PBEsol gives zinc bismuth niobium nitride (Zn<sub>2</sub>BiNbN<sub>4</sub>) (No. 6) (under biaxial strain of -0.75% in the (010) plane) a volume per atom of 13 Å3/atom.

PBEsol predicts that Ga<sub>2</sub>Ag<sub>2</sub>SeS<sub>3</sub> (No. 1) (under biaxial strain of -1.2% in the (001) plane) has a volume per atom of 21 Å3/atom.

PET-MAD-S 1.6 (machine-learned potential) predicts that Si<sub>4</sub>Ge<sub>3</sub>C (No. 215) (under biaxial strain of +3% in the (001) plane) has a volume per atom of 19 Å3/atom.

PET-MAD-S 1.6 (machine-learned potential) gives barium strontium titanium oxide (BaSrTi<sub>2</sub>O<sub>6</sub>) (No. 123) (uniaxial [001] strain of +1%) a volume per atom of 12 Å3/atom.

vdW-DF2 predicts that Au<sub>5</sub>Bi intermetallic (No. 155) has a volume per atom of 22 Å3/atom.

In experiments on unstrained RuP2 (Pnnm), the volume is 14.42 Å³/atom (diffraction). PBEsol gives marcasite-type RuP<sub>2</sub> (under biaxial strain of -1.5% in the (100) plane) a volume per atom of 14 Å3/atom.

PET-OMat-S (machine-learned potential) gives cadmium manganese selenide (CdMnSe<sub>2</sub>) (No. 160) a volume per atom of 28 Å3/atom.

PBEsol predicts that vanadium silicide (VSi) (No. 225) has a volume per atom of 14 Å3/atom.